Simulation summary

* CrTi2Zr2N5 in Immm, (010) facet, slab thickness = 4.4 Å: DFT-r2SCAN net moment 0.3 μB per atom
* CoAs in Pnma, (010) surface, 7.0 Å film: r2SCAN+rVV10 net moment 0.2 μB per atom
* NbTiO4 in I-4m2: DFT-PBE net moment 0.1 μB per atom
* ZnCoMn2F8 in P2/m: DFT-PBE net moment 1.1 μB per atom
* MnP, thin (001)-oriented layer, about 9 Å thick, with arsenic in place of the outermost phosphorus: r2SCAN+rVV10 (remark: doubtful: the cells may be in different spin or electronic states, so their differences needn't come from the stated change) net moment 1.0 μB per atom
* NbZrTiHfO8 in P2: DFT-PBE net moment 0.1 μB per atom
* CrSBr in Pmmn: rVV10 net moment 1.0 μB per atom [expt.: saturation moment per atom = 0.9167 μB (orthorhombic layered van der Waals, single crystal, in a saturating field, magnetization)]
* Co4Rh in I4/m, (110) facet, slab thickness = 11.9 Å: DFT-r2SCAN net moment 1.7 μB per atom